Computed values

Formula; Space group; System; Method; Remark; Result; experimental value
HgF (mercury(I) fluoride); P6_3mc, #186; -; LDA; -; computed VBM–CBM gap 0.00 eV; -
SnSi2Ge3; Imm2, #44; -3% uniaxial strain along [010]; PBEsol; -; volume 23.0 Å3/atom; -
tiemannite (mercuric selenide); -; -1.2% biaxial strain in the (111) plane; r²SCAN; -; "a-axis lattice constant 6.158 angstrom; ρ 7.955 g/cc; average nearest-neighbour interatomic distance 2.665 angstrom; minimum distance from Hg to its nearest neighbors 2.665 angstrom; longest Hg–neighbour distance in the first coordination sphere 2.667 angstrom; strain perpendicular to the (111) plane 1.137 %"; "unstrained HgSe (F-43m): density 8.26 g/cm³ (298 K); unstrained HgSe (tiemannite, F-43m): a = 6.085 Å (synthetic, X-ray diffraction)"
ordered In0.25Ga0.75S; P3m1, #156; -; PET-MAD-S 1.6+D3(BJ) (machine-learned potential); -; frequency of the lowest Γ-point optical mode (negative values denote imaginary frequencies) 23.36 cm-1; -
Li2MnCl4; Cmmm; -; PBEsol; doubtful; m_e* 1.79 mₑ; -
ZrSnS4; P2/m; +2% uniaxial strain along [001], other dimensions held; HSE06; -; computed minimum direct energy gap 1.234 eV; -
BaZrSb6; C2/m, #12; +1.2% biaxial strain in the (001) plane; PBE; -; "longest Sb–neighbour distance in the first coordination sphere 3.073 angstrom; strain perpendicular to the (001) plane -1.286 %"; -
NaCl-type lithium bromide; -; -; PBE+D3(BJ); -; computed minimum direct energy gap 5.234 eV; band gap 7.9 eV
Mg2C; Fm-3m; -; r2SCAN+D4; -; m_e* 0.27 mₑ; -
ordered AlP0.5As0.5; P3m1, #156; +1% biaxial strain in the (0001) plane; MACE-MPA-0 (machine-learned potential); -; "strain energy per atom 2.296 meV atom⁻¹; average in-plane stress (tensile positive) 1.658 GPa"; -
Au2PbHfO4; P-3m1, #164; -; PBE; doubtful; DOS near E_F (about ±0.2 eV) 0.175 states/eV per atom; -
LaNbO4; P2/c; -; AM05; -; computed minimum direct energy gap 3.459 eV; LaNbO4 (monoclinic fergusonite, C2/c): band gap 4.35 eV (powder, UV-vis diffuse reflectance)
VSnSe4; P-3m1, #164; -; LDA; doubtful: it includes the strain energy of another functional's geometry; formation enthalpy -0.42 eV/atom; -
Ca2HfZrS6; R3, #146; -; GW (G0W0 from PBE); -; computed VBM–CBM gap 2.66 eV; -
Li2NbBiSe6; R-3; at 1.5 GPa; PBEsol; -; relative volume change -3.656 %; -
CsGeI2Br; Pmmm, #47; -; PW91; -; volume 40.5 Å3/atom; -
3R-tungsten disulphide; R3m, #160; at 0.5 GPa; LDA; -; frequency of the lowest Γ-point optical mode (negative values denote imaginary frequencies) 301.5 cm-1; -
WReSe3Te; P3m1, #156; -; vdW-DF; doubtful: it includes the strain energy of another functional's geometry; formation enthalpy 0.03 eV/atom; -
In5AlP4As2; Cm, #8; on the lattice of Ga5AlP4As2; HSE06@PBE; -; computed VBM–CBM gap 1.71 eV; -
orthorhombic platinum monogermanide; -; -; r²SCAN; doubtful: it includes the strain energy of another functional's geometry; formation enthalpy -0.48 eV/atom; formation enthalpy -91 kJ/mol (by direct synthesis calorimetry)
InS; P-6m2; +1.5% biaxial strain in the (0001) plane; LDA; -; frequency of the lowest Γ-point optical mode (negative values denote imaginary frequencies) 25.31 cm-1; -
ordered Sn0.5Ge0.5; Fmmm, #69; +1.5% biaxial strain in the (001) plane; MACE-MPA-0 (machine-learned potential); -; "strain energy per atom 1.629 meV atom⁻¹; average in-plane stress (tensile positive) 0.699 GPa"; -
AgCuHgI4; P222; -2% biaxial strain in the (001) plane; GFN1-xTB (tight binding); -; volume 35.6 Å3/atom; -
Ta2O5 (tantala); Pmm2, #25; +1.5% shear strain between [001] and [100]; HSE06@PBE; -; computed minimum direct energy gap 4.470 eV; unstrained Ta2O5 (Amm2): band gap 4.0 eV (powder, diffuse reflectance)